Calculated properties

* ordered In₀.₂₅Ga₀.₇₅Se (#156), under biaxial strain of -0.5% in the (0001) plane: PBE+D3(BJ) cell parameter a 3.814 Å, lattice constant c 16.11 Å, mass per unit volume 5.236 g/cm3, average nearest-neighbor distance 2.510 Å, distance from gallium to the closest atom in its first coordination shell 2.445 Å, maximum first-shell Ga–neighbour separation r_max 2.618 Å
* ordered Cd₀.₅Hg₀.₅S₀.₅Se₀.₅ (#25): r2SCAN cell parameter a 4.270 Å, unit-cell edge length b 4.273 Å, lattice constant c 6.008 Å, mass per unit volume 6.424 g/cm3, average nearest-neighbor distance 2.585 Å
* 2H-NbSe₂: r2SCAN+D3(BJ) cell parameter a 3.460 Å, lattice constant c 12.55 Å, mass per unit volume 6.401 g/cm3, average nearest-neighbor distance 2.596 Å, distance from selenium to the closest atom in its first coordination shell 2.596 Å, maximum first-shell Se–neighbour separation r_max 2.596 Å [lab value: a = 3.45 Å (hexagonal), density 6.3 g/cm³ (2H)]
* ordered Si₀.₅Ge₀.₅ (#6), uniaxial strain ∥ [010]: +1.6%: PBE cell parameter a 6.511 Å, unit-cell edge length b 4.014 Å, lattice constant c 6.820 Å, mass per unit volume 3.752 g/cm3, average nearest-neighbor distance 2.415 Å, distance from silicon to the closest atom in its first coordination shell 2.392 Å
* N7 Sc5 Y2 (#166), under biaxial strain of -2.25% in the (0001) plane: r2SCAN cell parameter a 3.197 Å, lattice constant c 56.62 Å, mass per unit volume 4.977 g/cm3, average nearest-neighbor distance 2.272 Å, distance from nitrogen to the closest atom in its first coordination shell 2.257 Å, maximum first-shell N–neighbour separation r_max 2.358 Å
* ThCr2Si2-type LaCo₂P₂, under biaxial strain of +3% in the (110) plane: PBEsol cell parameter a 3.692 Å, lattice constant c 11.72 Å, mass per unit volume 6.636 g/cm3, average nearest-neighbor distance 2.375 Å, distance from phosphorus to the closest atom in its first coordination shell 2.199 Å, maximum first-shell P–neighbour separation r_max 2.199 Å [lab value: unstrained LaCo2P2 (I4/mmm): a = 3.815, c = 11.04 Å]
* Al3 Ni1 Pt1 (#156): PBE cell parameter a 4.146 Å, lattice constant c 5.086 Å, mass per unit volume 7.342 g/cm3, average nearest-neighbor distance 2.489 Å, distance from aluminum to the closest atom in its first coordination shell 2.461 Å, maximum first-shell Al–neighbour separation r_max 3.083 Å
* CuHfTiBi3 (Pmm2): PBEsol cell parameter a 3.875 Å, unit-cell edge length b 3.990 Å, lattice constant c 8.495 Å, mass per unit volume 11.59 g/cm3, average nearest-neighbor distance 2.884 Å, distance from titanium to the closest atom in its first coordination shell 2.877 Å
* ordered HfGe₀.₅Si₀.₅O₄ (#156): PBEsol cell parameter a 5.665 Å, lattice constant c 10.12 Å, mass per unit volume 3.458 g/cm3, average nearest-neighbor distance 1.755 Å
* Ru2Ni2CuAl5 (P2/m), +1.2% uniaxial strain along [001]: PBEsol cell parameter a 6.362 Å, unit-cell edge length b 2.998 Å, lattice constant c 6.623 Å, mass per unit volume 6.818 g/cm3, average nearest-neighbor distance 2.517 Å, distance from aluminum to the closest atom in its first coordination shell 2.478 Å
* rhodochrosite (MnCO3) (R-3c): PBE (remark: not the ground state) cell parameter a 4.805 Å, lattice constant c 15.79 Å, mass per unit volume 3.626 g/cm3, average nearest-neighbor distance 1.478 Å, distance from manganese to the closest atom in its first coordination shell 2.210 Å, maximum first-shell Mn–neighbour separation r_max 2.210 Å [lab value: a = 4.768, c = 15.635 Å (rhodochrosite, single crystal, X-ray diffraction), density 3.698 g/cm³ (rhodochrosite, 299 K, X-ray cell volume)]
* C1 N1 Nb2 (#38): PBEsol cell parameter a 4.416 Å, unit-cell edge length b 4.412 Å, lattice constant c 13.25 Å, mass per unit volume 8.177 g/cm3, average nearest-neighbor distance 2.183 Å
* Cr3 Ga16 Lu4 (#123): PBE cell parameter a 6.125 Å, lattice constant c 11.14 Å
* PtNiSi2 (Pmn21), -2.4% biaxial strain in the (001) plane: LDA cell parameter a 3.402 Å, unit-cell edge length b 5.190 Å, lattice constant c 5.880 Å, mass per unit volume 9.912 g/cm3, average nearest-neighbor distance 2.322 Å, distance from silicon to the closest atom in its first coordination shell 2.314 Å
* W3Mn3B4 (Amm2), +2% uniaxial strain along [001]: PBEsol cell parameter a 3.117 Å, unit-cell edge length b 8.015 Å, lattice constant c 8.073 Å, mass per unit volume 12.51 g/cm3, average nearest-neighbor distance 2.103 Å, distance from tungsten to the closest atom in its first coordination shell 2.296 Å
* MoSSe, sheet: PBE cell parameter a 3.249 Å, average nearest-neighbor distance 2.458 Å, z_max − z_min of the atomic positions 3.234 Å, distance from molybdenum to the closest atom in its first coordination shell 2.420 Å, maximum first-shell Mo–neighbour separation r_max 2.535 Å
* Ti3AlC2 (P63/mmc): r2SCAN cell parameter a 3.069 Å, lattice constant c 18.63 Å, mass per unit volume 4.252 g/cm3, average nearest-neighbor distance 2.230 Å [lab value: a = 3.08, c = 18.58 Å, density 4.25 g/cm³ (hexagonal)]
* Ge1 O6 Si2 (#21), under biaxial strain of +1.5% in the (100) plane: PBEsol cell parameter a 5.095 Å, unit-cell edge length b 9.219 Å, lattice constant c 5.780 Å, mass per unit volume 2.749 g/cm3, average nearest-neighbor distance 1.644 Å, out-of-plane strain ε_⊥ for the (100) orientation -1.487 %
* In2 Ir1 (#70), under biaxial strain of +1.6% in the (010) plane: PBE cell parameter a 5.495 Å, unit-cell edge length b 9.814 Å, lattice constant c 18.58 Å, mass per unit volume 11.19 g/cm3, average nearest-neighbor distance 2.790 Å, distance from iridium to the closest atom in its first coordination shell 2.747 Å
* rocksalt SnSe (#225): PBEsol cell parameter a 5.938 Å, mass per unit volume 6.272 g/cm3, average nearest-neighbor distance 2.969 Å, distance from tin to the closest atom in its first coordination shell 2.969 Å, maximum first-shell Sn–neighbour separation r_max 2.969 Å [lab value: a = 5.99 Å (NaCl type, 298 K); SnSe (Pnma): density 6.179 g/cm³]
* ordered Ga₀.₅Al₀.₅N (#123): PBE cell parameter a 2.954 Å, lattice constant c 4.182 Å, mass per unit volume 5.675 g/cm3, average nearest-neighbor distance 2.089 Å
* Al1 As4 B1 Ga2 (#156): PBEsol cell parameter a 3.833 Å, lattice constant c 12.81 Å, mass per unit volume 4.857 g/cm3, average nearest-neighbor distance 2.308 Å, distance from gallium to the closest atom in its first coordination shell 2.392 Å, maximum first-shell Ga–neighbour separation r_max 2.452 Å
* In4AlGa3P6As2 (Pm): PBE cell parameter a 7.078 Å, unit-cell edge length b 4.089 Å, lattice constant c 13.65 Å, mass per unit volume 4.402 g/cm3, average nearest-neighbor distance 2.464 Å, conventional unit cell angle β 99.98 °
* CrMoN2 (Pmm2), +1% biaxial strain in the (001) plane: PBE cell parameter a 2.758 Å, unit-cell edge length b 2.822 Å, lattice constant c 4.783 Å, mass per unit volume 7.849 g/cm3, average nearest-neighbor distance 2.104 Å, distance from chromium to the closest atom in its first coordination shell 2.091 Å